Simulation summary

With DFT (PBEsol), we obtain for orthorhombic cobalt monophosphide a net magnetic moment μ of 0.00 μB per atom. With DFT (PBE), we obtain for mercury indium selenide [#82] a calculated minimum vertical gap between the valence and conduction bands of 0.63 eV. As measured, it has a band gap of 1.45 eV. With MS2, we obtain for germanium an isotropic modulus of rigidity of 54.9 GPa, an E (polycrystalline average) of 132 GPa, an aggregate Poisson's ratio of 0.204, a C11 of 128 GPa, a C12 of 47.3 GPa and a C13 of 47.3 GPa. When it is measured, the shear modulus is 53 GPa, the Young's modulus is 130 GPa, the Poisson's ratio is 0.26 (296 K), the C11 is 128.35 GPa (single crystal, 298 K) and the C12 is 48.3 GPa (single crystal, 298 K, adiabatic). Calculations on the barium bismuth indium sulfide Ba2BiInS5 [#36] with DFT (r2SCAN) yield a crystal cohesive energy of 4.09 eV/atom.